{"compound": "IrNi₄", "space_group": "Immm, orthorhombic", "method": "PET-OMat-S (machine-learned potential)", "G_VRH [GPa]": 95.22, "VRH-averaged elastic modulus E [GPa]": 249.3, "VRH Poisson's ratio": 0.309, "polycrystalline longitudinal elastic wave velocity vl [km s⁻¹]": 5.315, "aggregate shear-wave velocity VS [km s⁻¹]": 2.795, "Debye temperature derived from elastic moduli [K]": 410.6}
{"compound": "Ag₃AsSe₃", "space_group": "R3c, rhombohedral", "system": "under biaxial strain of -1.5% in the (0001) plane", "method": "DFT (PBEsol)", "mh* (harmonic average over directions) [mₑ]": 0.347, "strain-induced change in total energy [meV per atom]": 1.216, "mean biaxial stress (tension positive) [GPa]": -0.467}
{"compound": "C₁₈H₁₀Br₂N₂O₄", "space_group": "P2₁/c, monoclinic", "method": "rVV10", "V/N [Å³ per atom]": 10.6, "experimental value": "volume 11.16 Å³/atom (300 K, diffraction)"}
{"compound": "Ba₂CuLiSb₂", "space_group": "P-6m2, hexagonal", "method": "PET-OMat-S (machine-learned potential)", "softest optical mode frequency at q = 0 (negative if unstable) [cm^-1]": 63.17}